Simulation summary

Ni2Ga2Al (space group P-3m1), +1% biaxial strain in the (0001) plane
functional: HSE06
D(E) averaged from about 0.2 eV below to about 0.2 eV above EF: 0.220 states/eV per atom
mean in-plane stress (negative in compression): 2.722 GPa

2H-CuAlO2 (space group P63/mmc)
functional: DD-RSH-CAM
calculated energy band gap: 4.3 eV

Ba2CaTaO6 (space group C2/m)
functional: PBEsol
D(E) averaged from about 0.2 eV below to about 0.2 eV above EF: 0.977 states/eV per atom
G_VRH: 40.77 GPa
modulus of elasticity (Hill average): 109.1 GPa
isotropic Poisson ratio (VRH): 0.338
polycrystalline longitudinal sound velocity: 5.050 km s⁻¹
transverse elastic wave velocity in the polycrystal: 2.498 km s⁻¹

tetragonal Ta-Nb-Cu-Ag compound TaNbCu3Ag3 (space group P4mm, no. 99)
functional: PET-OMAD-S (machine-learned potential)
K0: 154 GPa

Ni4MnGe3 (space group Im-3m)
functional: optB86b-vdW
remark: not the ground state
D(E) averaged from about 0.2 eV below to about 0.2 eV above EF: 0.619 states/eV per atom
spin polarisation of the electronic states near the Fermi level: -6.82 %
largest atomic spin magnetic moment: 3.349 μB

trigonal BaCaAg2As2 (barium calcium silver arsenide) (space group P-3m1, no. 164), -1% biaxial strain in the (11-20) plane
functional: LDA+SOC
volume: 23 Å³/atom

hexagonal YNiP (yttrium nickel phosphide) (space group P63/mmc, no. 194)
functional: PBEsol
formation energy: -1.3 eV per atom

InGaTe (space group P3m1), +1% uniaxial strain along [0001]
functional: r2SCAN+SOC
volume: 27 Å³/atom

Cs2ZrCl6 (space group P-3m1)
functional: HSE06
calculated energy band gap: 5.0 eV
lab value: Cs2ZrCl6 (Fm-3m): optical gap 4.77 eV (nanostructure, UV-visible absorption onset)

monoclinic MoP2 (molybdenum phosphide) (space group C2/m, no. 12)
functional: r2SCAN+D3(BJ)
formation energy: -0.6 eV per atom

Ta2NbIr (space group P42/mmc)
functional: PBEsol
remark: without LO-TO splitting
maximum zone-center phonon frequency (no LO-TO splitting): 311 cm-1

orthorhombic Ca-La-Pt compound CaLaPt (space group Cmcm, no. 63)
functional: r²SCAN
D(E) averaged from about 0.2 eV below to about 0.2 eV above EF: 0.793 states/eV per atom